DFT results

Compound  Space group  System  Functional  Remark  Result  measured
NbS2  Pa-3  -  DFT (r2SCAN)  doubtful: it includes the strain energy of another functional's geometry  relative energy E_rel (reference: R3m structure) 408.2 meV per atom  -
WMo8  I4/mmm, #139  -  PBEsol+DMFT  -  largest persistent d-electron local moment in the paramagnet 0.073 μB; largest instantaneous d-shell magnetic moment 1.747 μB; QP mass enhancement 1.092  -
Sc5Ni  C2/m, #12  under an applied pressure of 2 GPa  DFT (PBEsol)  -  atomic volume 20.2 Å³/atom  -
MnCoHfSi2  I-4m2  -  MACE-MPA-0 (machine-learned potential)  doubtful: it relaxed to a cell whose proportions differ from the given one's by over 8%  incompressibility 164 GPa  -
Ca2ZnTe3  Immm, #71  -  DFT (PBEsol)  -  minimum optical phonon frequency ω_min at the Γ point (imaginary modes negative) -101.9 cm-1  -
Ti4Co2AuIn4  P2/m, #10  -  DFT (r2SCAN)  -  DOS within ~0.4 eV of E_F 0.660 states/eV per atom  -
2H-YCuO2  -  (10-10) in-plane biaxial strain of +1.2%  PET-OMAD-S+D3(BJ) (machine-learned potential)  -  atomic volume 15.0 Å³/atom  -
Lu3Ru2Zn4  C2/m, #12  -  SG4  -  DOS within ~0.2 eV of E_F 0.492 states/eV per atom  -
YAu2Al  Fm-3m, #225  -  DFT (PBEsol)  -  DOS within ~0.2 eV of E_F 0.417 states/eV per atom; elastic stiffness constant C11 138.4 GPa; elastic stiffness constant C12 102.5 GPa; elastic stiffness constant C44 -2.90 GPa  -
ZnAlInS2Te2  C2  -  PET-MAD-S 1.6 (machine-learned potential)  without LO-TO splitting  highest optical phonon frequency at Γ 425 cm-1  -
Cd4BeS5  R3m, #160  -  PET-MAD-S 1.6 (machine-learned potential)  without LO-TO splitting  highest optical phonon frequency at Γ 629 cm-1  -
rock-salt indium monoarsenide  -  -  MS1  -  atomic volume 22.9 Å³/atom  InAs (F-43m): volume 27.79 Å³/atom (diffraction)